RbPtF$_6$ (R$\bar{3}$m) by DFT-PBEsol (remark: doubtful: the cell's symmetry or starting geometry may have kept it from a lower structure) => V/N 16.6 A^3/atom
CsRbSn$_2$O$_3$ (R$\bar{3}$m), at 4.5 GPa by SevenNet-l3i5 (machine-learned potential) => V/N 22.5 A^3/atom
BaLaTe2 (R-3m), +2% biaxial strain in the (0001) plane by DFT (r2SCAN) => V/N 39.0 A^3/atom
Ga$_5$N$_2$PAs$_2$ (R3m) by HSEsol => V/N 17.0 A^3/atom
Cr2Ta2C3 (C2/m), +3% biaxial strain in the (010) plane by DFT (r2SCAN) => V/N 11.3 A^3/atom
hexagonal YSi$_2$ by SevenNet-0 (machine-learned potential) => V/N 19.3 A^3/atom [lab value: volume 17.71 Å³/atom (diffraction)]
ordered Ta$_{1.5}$Nb$_{2.5}$Pt (Amm2) by DFT-PBEsol => V/N 17.0 A^3/atom
CaNi$_3$ZnAl (P2/m) by BEEF-vdW => V/N 15.5 A^3/atom
TlGa$_3$Al$_2$Sb$_6$ (P3m1) by DFT (r2SCAN) => V/N 30.4 A^3/atom
ordered Sn$_{0.5}$Ge$_{0.5}$Se$_2$ (C2/m) by rVV10 (remark: doubtful: it relaxed to a cell whose proportions differ from the given one's by over 8%) => V/N 25.2 A^3/atom
Ca$_6$Al$_2$O (C2/m) by DFT (r2SCAN) => V/N 26.9 A^3/atom
ZrTe$_2$ (R$\bar{3}$m), ε$_{biax}$ = +0.5% in the (0001) plane by r2SCAN+D3(BJ) => V/N 32.2 A^3/atom
Ba2BiSbO6 (R-3) by r2SCAN+D3(BJ)-ATM => V/N 15.6 A^3/atom [lab value: volume 15.66 Å³/atom (diffraction)]
RuAu$_3$ (Pm$\bar{3}$m) by DFT (LDA) => V/N 15.8 A^3/atom
CsZnBiBr$_6$ (P312) by DFT (r2SCAN) => V/N 40.0 A^3/atom
TiZn2Sb (I-4m2) by rSCAN => V/N 16.9 A^3/atom
B19 TiAu (Pmma), ε$_{biax}$ = +1% in the (001) plane by PET-OMat-S (machine-learned potential) => V/N 17.3 A^3/atom [lab value: unstrained TiAu (Pm-3m): volume 17.23 Å³/atom (diffraction)]
PbSnTe$_2$ (R3m), uniaxial strain ∥ [1$\bar{1}$00]: +2.4% by optB88-vdW => V/N 35.3 A^3/atom
tiemannite (HgSe), ε$_{biax}$ = -2% in the (111) plane by Stillinger-Weber (force field) => V/N 27.5 A^3/atom [lab value: unstrained HgSe (F-43m): volume 28.15 Å³/atom (diffraction)]
HfSnSe2Te2 (C2/m) by rVV10 => V/N 29.2 A^3/atom
Cu$_3$AsSe$_4$ (P$\bar{4}$3m) by HSEsol => V/N 20.8 A^3/atom
L10 VPt, ε$_{biax}$ = +4.5% in the (100) plane by HSE12s => V/N 14.9 A^3/atom [lab value: unstrained VPt (P4/mmm): volume 14.08 Å³/atom (diffraction)]
Li$_4$GaBr$_5$ (I4/m) by r2SCAN0 => V/N 23.0 A^3/atom
CrMn2Ni (Fm-3m), +2.4% biaxial strain in the (001) plane by MEAM (force field) => V/N 12.1 A^3/atom
VRh3 (Pm-3m), +2.4% uniaxial strain along [001] by optB88-vdW => V/N 13.8 A^3/atom [lab value: unstrained VRh3 (Pm-3m): volume 13.66 Å³/atom (diffraction)]
WVGe$_2$Si$_2$ (Cm) by DFT (r2SCAN) => V/N 13.9 A^3/atom
Ag$_4$SrPbO$_4$ (C2) by DFT (r2SCAN) => V/N 18.0 A^3/atom
α-MoTe$_2$ by rVV10 => V/N 26.6 A^3/atom [lab value: volume 24.96 Å³/atom (diffraction)]
CdHg$_3$ZnS$_5$ (R3m), at 0.5 GPa by DFT (LDA) => V/N 23.2 A^3/atom
PtAl5 (P-3m1) by DFT (r2SCAN) => V/N 15.7 A^3/atom
Fr$_5$CuO$_2$Te (P4/mmm) by DFT (r2SCAN) => V/N 40.2 A^3/atom
YNi$_2$B$_2$C (I4/mmm), ε$_{biax}$ = +1.2% in the (100) plane by CHGNet 0.3.0 (machine-learned potential) => V/N 11.0 A^3/atom